Na5HCl4(100) [I4/mmm], 7.8 Å film by HISS => calculated band gap 4.83 eV
NbVO5(100) [P4/nmm], 6.8 Å film by PBEsol+U => calculated band gap 2.67 eV
ordered Au4Si0.5Ge0.5O4 [P-4] by r2SCAN0 => calculated band gap 2.44 eV
FePtPdNi(100) [I-4m2], 7.6 Å film by hybrid DFT (HSE06) => calculated band gap 0.00 eV
InSn2Sb(110) [I-42d], 4.6 Å film by DFT (PBEsol) (remark: doubtful: the gap is so narrow that the bands may be crossed or inverted) => calculated band gap 0.10 eV
MnNiS4 [C2/m] by DFT-LDA => calculated band gap 0.00 eV
Sr4RhAg2(110) [C2/m], 8.8 Å film by hybrid DFT (HSE06) => calculated band gap 0.00 eV
rhombohedral NdOF(11-20), 3.9 Å film by SOGGA => calculated band gap 0.21 eV
Mg6CuZn(100) [I4/mmm], 11.0 Å film by DFT (r2SCAN) => calculated band gap 0.00 eV
Mg3V2O8(0001) [R-3m], 9.1 Å film by DFT (r2SCAN) => calculated band gap 1.68 eV; vs experiment: bulk Mg3V2O8 (Cmce): optical gap = 3.85 eV (fundamental absorption boundary, optical absorption)
Hf3C2N [P-3m1], (10-10) surface, 11.2 Å film by vdW-DF-cx => calculated band gap 0.00 eV
AuCu3 [I4/mmm], (100) surface, 3.7 Å film by r2SCAN+SOC => calculated band gap 0.00 eV; vs experiment: bulk AuCu3 (phase not stated): band gap = 0 eV (metallic, no gap)
HfPdGa2(100) [Pnma], 13.0 Å film by HSE12s+SOC => calculated band gap 0.00 eV
Ni2CuAg5Al2 [Pm] by PBEsol+DMFT => calculated band gap 0.00 eV
PtPd4MgGe [P4/mmm] by DFT (r2SCAN) => calculated band gap 0.00 eV
Co7Ga3(100) [C2/m], 11.3 Å film by hybrid DFT (HSE06) => calculated band gap 0.00 eV
PdIn2(100) [I4/mcm], 9.8 Å film by hybrid DFT (HSE06) => calculated band gap 0.00 eV
In2SeS [Pmn21] by vdW-DF3-opt1 => calculated band gap 1.34 eV
TiMo6(100) [Fmmm], 7.8 Å film by DFT (PBEsol) => calculated band gap 0.00 eV
IrCu7 [Pmmm] by HISS => calculated band gap 0.00 eV
HfZrO4 [I41/amd], (110) surface, 7.1 Å film by hybrid DFT (HSE06) => calculated band gap 4.75 eV
Ag2InBS4(100) [I-4], 13.9 Å film by MS0 => calculated band gap 1.66 eV
Ba2MgAgAl4 [C2/m] by hybrid DFT (HSE06) => calculated band gap 0.00 eV
LiTiSi2O6 pyroxene by PBEsol+DMFT => calculated band gap 0.29 eV
Pd2Se3 [Cmcm], isolated sheet, 3 layers by HSE06+D3 => calculated band gap 1.16 eV
TaMnRuGa [F-43m], (110) surface, 4.3 Å film by DFT-LDA => calculated band gap 0.00 eV
WPd4, thin film exposing the (001) face, about 8 Å thick, with Ag for the outermost Pd by hybrid DFT (HSE06) => calculated band gap 0.00 eV
YAgCu [I4mm], (110) surface, 7.5 Å film by hybrid DFT (HSE06) => calculated band gap 0.00 eV
ScAg2Zn(110) [P4mm], 11.7 Å film by r2SCAN+D3(BJ) => calculated band gap 0.00 eV
Hf3Ge2 [P4/mbm] by hybrid DFT (HSE06) => calculated band gap 0.00 eV; vs experiment: band gap = 0 eV (metallic, no gap)
Mg6Pt5Ag, (001) film, about 14 Å thick ({101} on the underlying tetragonal axes), with In for the outermost Mg by hybrid DFT (HSE06) => calculated band gap 0.00 eV
TiGe, thin film exposing the (001) face, about 9 Å thick, with Si for the outermost Ti by hybrid DFT (HSE06) => calculated band gap 0.00 eV